First-principles data

We ran r²SCAN on YBi2O4I in P4/mmm and found that its average self-force constant of Y is 176 N/m, its average self-force constant of Bi is 205 N/m, its average self-force constant of O is 147 N/m and its average self-force constant of I is 43 N/m. When SrFeP2O7 in P21/c (at 300 kelvin) is calculated with r²SCAN+U, the lattice thermal conductivity along the a axis within a single 100 nm grain is 2.0 W/(m K), the b-axis κ_ph within one 100 nm crystallite is 1.9 W/(m K) and the single-grain lattice thermal conductivity κ_l (c axis, 100 nm grain) is 1.5 W/(m K). When AuAsSe in Cm (at 300 kelvin) is calculated with r²SCAN+rVV10, the frequency at which the normalised accumulated lattice thermal conductivity reaches 50% is 46 1/cm and the frequency at which the normalised accumulated lattice thermal conductivity reaches 90% is 77 1/cm. We ran r²SCAN+rVV10 on Sr2CaP4 in Fdd2 and found that its average self-force constant of Sr is 88 N/m, its average self-force constant of Ca is 70 N/m and its average self-force constant of P is 122 N/m. We ran r²SCAN+rVV10 on K2Mg3Cl8 in C2/m (at 300 K) and found that its lattice thermal conductivity along the a axis within a single 100 nm grain is 1.1 W/(m K), its b-axis κ_ph within one 100 nm crystallite is 1.3 W/(m K) and its single-grain lattice thermal conductivity κ_l (c axis, 100 nm grain) is 1.6 W/(m K). When electrons in LaRhC2 in P41 is calculated with HSE06+SOC, the 300 K Seebeck coefficient when doped to 1e+18 carriers per cubic centimeter is -82 uV/K, the 300 K Seebeck coefficient when doped to 1e+19 carriers per cubic centimeter is -329 uV/K, the 300 K Seebeck coefficient when doped to 1e+20 carriers per cubic centimeter is -168 uV/K and the 300 K Seebeck coefficient when doped to 1e+21 carriers per cubic centimeter is -52 uV/K. When αII-VO(PO4) is calculated with r²SCAN+rVV10, the E_f is -2.5 eV per atom. Experiment gives VO(PO4) (phase not stated) a formation enthalpy of -1658.5 kJ/mol (298 K). We ran HSE06+SOC on free holes in rock-salt LaSb in Fm-3m and found that its 300 K Seebeck coefficient when doped to 1e+18 carriers per cubic centimeter is -11 uV/K, its 300 K Seebeck coefficient when doped to 1e+19 carriers per cubic centimeter is -11 uV/K, its 300 K Seebeck coefficient when doped to 1e+20 carriers per cubic centimeter is -8 uV/K and its 300 K Seebeck coefficient when doped to 1e+21 carriers per cubic centimeter is 28 uV/K. We ran r²SCAN+rVV10 and r²SCAN on MgCdSn2As4 (magnesium cadmium tin arsenide) in I-4 and found that its Froehlich coupling parameter of the electron polaron is 0.076, its stabilisation energy of the electron polaron is 2.2 meV, its polaron-renormalized electron effective mass is 0.051 m_0, its hole polaron coupling constant (Froehlich alpha) is 0.189, its hole polaron binding energy is 5.4 meV and its ⟨ħω_LO⟩ is 28 meV. When holes in MgBeSn2P4 in I-4 is calculated with HSE06+SOC, the 300 K Seebeck coefficient when doped to 1e+18 carriers per cubic centimeter is 497 uV/K, the 300 K Seebeck coefficient when doped to 1e+19 carriers per cubic centimeter is 307 uV/K, the 300 K Seebeck coefficient when doped to 1e+20 carriers per cubic centimeter is 147 uV/K and the 300 K Seebeck coefficient when doped to 1e+21 carriers per cubic centimeter is 51 uV/K. When high-pressure orthorhombic FeP4 is calculated with r²SCAN, the volume per atom is 14 Å3/atom. Measurements on it find a volume of 14.13 Å³/atom (diffraction). We ran r²SCAN on Na2LiAlF6 (sodium lithium aluminum fluoride) in P21/c (at 300 kelvin) and found that its cubic anharmonic force as a percentage of the harmonic force at classical thermal displacements is 18, its percent of heat-carrying phonon scattering due to four-phonon processes is 17 and its tunnelling contribution as a percentage of thermal conductivity is 26. We ran r²SCAN+SOC on electrons in BaAu2SiSe3S in P1 and found that its maximum power factor per unit relaxation time (PF/τ) for Seebeck magnitudes ≥ 100 μV/K at 300 K is 2.3 ×10¹⁰ W/(m K² s), its maximum power factor per unit relaxation time (PF/τ) for Seebeck magnitudes ≥ 100 μV/K at 600 K is 7.4 ×10¹⁰ W/(m K² s) and its maximum power factor per unit relaxation time (PF/τ) for Seebeck magnitudes ≥ 100 μV/K at 900 K is 20 ×10¹⁰ W/(m K² s). When cubic LaAlO3 is calculated with r²SCAN, the ν of the strongest IR band is 427 1/cm, the integrated molar absorption coefficient of the strongest IR band is 2350 km/mol, the total integrated IR intensity is 4671 km/mol and the highest LO frequency of the IR-active modes is 741 1/cm. When conduction electrons in NiPd3S4 (nickel palladium sulfide) in P42/m is calculated with HSE06+SOC, the 600 K Seebeck coefficient when doped to 1e+18 carriers per cubic centimeter is -545 uV/K, the 600 K Seebeck coefficient when doped to 1e+19 carriers per cubic centimeter is -348 uV/K, the 600 K Seebeck coefficient when doped to 1e+20 carriers per cubic centimeter is -158 uV/K and the 600 K Seebeck coefficient when doped to 1e+21 carriers per cubic centimeter is -61 uV/K. When PtGaCrO6 (platinum gallium chromium oxide) in P42nm is calculated with r²SCAN, the rms atomic displacement of platinum per Cartesian direction at 0 K is 0.023 angstrom, the rms atomic displacement of gallium per Cartesian direction at 0 K is 0.036 angstrom, the rms atomic displacement of chromium per Cartesian direction at 0 K is 0.035 angstrom and the rms atomic displacement of oxygen per Cartesian direction at 0 K is 0.051 angstrom. We ran r²SCAN+rVV10 on BaTe2 (barium telluride) in I4/mcm (at 300 kelvin) and found that its a-axis lattice thermal conductivity is 1.6 W/(m K), its κ_lat (b axis) is 1.6 W/(m K) and its LTC along the c-axis is 1.6 W/(m K). When conduction electrons in Ge3(PO4)F3 in P1 is calculated with HSE06+SOC, the 600 K Seebeck coefficient when doped to 1e+18 carriers per cubic centimeter is -714 uV/K, the 600 K Seebeck coefficient when doped to 1e+19 carriers per cubic centimeter is -516 uV/K, the 600 K Seebeck coefficient when doped to 1e+20 carriers per cubic centimeter is -321 uV/K and the 600 K Seebeck coefficient when doped to 1e+21 carriers per cubic centimeter is -144 uV/K. When CaBi2F12 (calcium bismuth fluoride) in P-1 is calculated with r²SCAN+rVV10, the volume per atom is 15 Å3/atom. When Y2FeAlO6 in P21/c (at 300 K) is calculated with r²SCAN+U, the frequency at 50% cumulative lattice thermal conductivity for 100 nm grains is 93 1/cm and the frequency at 90% cumulative lattice thermal conductivity for 100 nm grains is 287 1/cm. We ran r²SCAN+SOC on La2AuP2O in C2/m (remark: The undoped crystal's own electrons and holes change the coefficient by 10 μV/K or more up to 10¹⁹ per cm³ at 300 K, up to 10²⁰ at 600 K and up to 10²⁰ at 900 K, and the second set's often at heavier doping and lower temperature too. Those values, of which some even have their sign reversed, hang on the gap, and on giving electrons and holes the same relaxation time. r2SCAN usually makes a gap too narrow. HSE06 gives these bands a gap of 0.18 eV) and found that its Seebeck coefficient along the maximum-conductivity direction at zero doping and T = 300 K is -145 uV/K, its Seebeck coefficient along the maximum-conductivity direction at zero doping and T = 600 K is 90 uV/K, its Seebeck coefficient along the maximum-conductivity direction at zero doping and T = 900 K is 86 uV/K, its S (undoped, second-best conducting axis, 300 K) is 102 uV/K, its S (undoped, second-best conducting axis, 600 K) is -114 uV/K and its S (undoped, second-best conducting axis, 900 K) is -92 uV/K. When Zr5AlSn3 intermetallic in P63/mcm is calculated with PBEsol+SOC, the phonon energy at 50% accumulation of the 77 K electrical resistivity is 11 meV. We ran r²SCAN on La3Gd5O12 (lanthanum gadolinium oxide) in I212121 and found that its specific heat capacity at constant volume c_V (T = 298 K) is 0.303 J/(g K). We ran r²SCAN on albite (NaAlSi3O8) and found that its ion-clamped dielectric constant is 2.35, its phonon contribution to the static permittivity is 3.32, its index of refraction (n) is 1.53, its optical birefringence is 0.011, its sub-gap reflectivity R is 0.044 and its high-frequency polarizability α_∞ is 12.3 Å³ per formula unit. Experimentally, NaAlSi3O8 (P-1) has a refractive index of 1.529 (albite, average) and a size of the birefringence of 0.008 (albite, single crystal, at 589 nm, maximum birefringence).